tetragonal Sn6SiO8 (I-4m2), Pt_Sn defect, site fraction 1/12 / HSE06 (remark: doubtful) / computed largest spacing between adjacent energy levels near the Fermi level: 0.775 eV
monoclinic LiTiP2O7 (P21), Ge_P defect (site 2 of 2), site fraction 1/8 / HSE06 / computed largest spacing between adjacent energy levels near the Fermi level: 2.541 eV / computed HOMO-LUMO gap: 0.465 eV / net spin magnetization integrated over the cell: 3 μB / maximum spin magnetic moment on a single atom: 0.766 μB
TiO2-II (Pbcn) / DD-RSH-CAM / computed largest spacing between adjacent energy levels near the Fermi level: 5.038 eV / computed HOMO-LUMO gap: 5.038 eV [observed: TiO2 (Pbcn): optical gap 3.18 eV (nanostructure, roughly, taken as an indirect gap, at an unstated temperature, by EELS and diffuse reflectance, on a nanocrystalline powder)]
orthorhombic Ga5Al2As7 (Imm2), neutral V_Ga defect (site 1 of 3), 28-atom simulation cell / HISS (remark: doubtful) / computed largest spacing between adjacent energy levels near the Fermi level: 0.958 eV / net spin magnetization integrated over the cell: 0.500 μB / maximum spin magnetic moment on a single atom: 0.282 μB
tetragonal Ge5Si7 (P-4m2), neutral Ge_Si defect (site 2 of 4), 48-atom simulation cell / Hartree-Fock / computed largest spacing between adjacent energy levels near the Fermi level: 6.069 eV / computed HOMO-LUMO gap: 6.069 eV
tetragonal Na2BeGeSe4 (I-4), Si_Ge defect, site fraction 1/4 / HSE06 / computed largest spacing between adjacent energy levels near the Fermi level: 3.002 eV / computed HOMO-LUMO gap: 3.002 eV
Rb2HgO2 (I4/mmm) / HSE06 / computed largest spacing between adjacent energy levels near the Fermi level: 3.599 eV / computed HOMO-LUMO gap: 3.599 eV
rhombohedral NaScPb2O6 (R3) / HSE06 / computed largest spacing between adjacent energy levels near the Fermi level: 2.072 eV / computed HOMO-LUMO gap: 2.072 eV